| compound | space group | system | theory | remark | result | experiment |
|---|---|---|---|---|---|---|
| C1 O2 | Pnma, no. 62 | pressure: 1 GPa | rVV10 | without LO-TO splitting | highest zone-center phonon 2326 cm⁻¹ | C1 O2 (alpha-C1 O2 (cubic), Pa-3): highest zone-centre phonon = 2344 cm⁻¹ (film, 65 K, infrared transmission spectroscopy) |
| As2 Co1 Cu1 Pd2 | P-4m2, no. 115 | - | PBEsol | - | density of states within about 0.2 eV of the Fermi level 0.766 states/eV per atom; spin polarisation near the Fermi level 7.49 %; largest spin moment on one atom 0.250 μB | - |
| As1 Ba4 Bi1 Hg2 Sb2 | Pm, no. 6 | - | AM05 | - | calculated band gap 0.00 eV | - |
| TiV2 | Fd-3m | - | PBEsol+DMFT | - | largest lasting moment of a d shell in the paramagnet 0.427 μB; largest instantaneous moment of a d shell 1.946 μB; mass enhancement of the quasiparticles 1.330 | - |